Simulation summary

PET-OMat-S (machine-learned potential) gives tetragonal Zn2NiCo11Ru2 (I4/mmm, #139) (ε_biax = +1% in the (001) plane) an atomic volume of 11.5 Å³/atom. LDA gives tetragonal CaTiO3 (calcium titanium oxide) (P4mm, #99) an atomic volume of 11.2 Å³/atom. Experimentally, CaTiO3 (Pnma) has a volume of 11.18 Å³/atom (diffraction). LDA gives C6H11Cl3O2 (P21/c) (at 1 GPa) an atomic volume of 8.7 Å³/atom. When C6H11Cl3O2 (P21/c) at ambient pressure is measured, the volume is 10.45 Å³/atom (223 K, diffraction). r2SCAN+D3(BJ) gives monoclinic C16H28CuN2O2 (C2/c, #15) (ε_biax = -2.25% in the (100) plane) an atomic volume of 8.4 Å³/atom. Experiment gives unstrained C16H28CuN2O2 (C2/c) a volume of 9.14 Å³/atom (173 K, diffraction).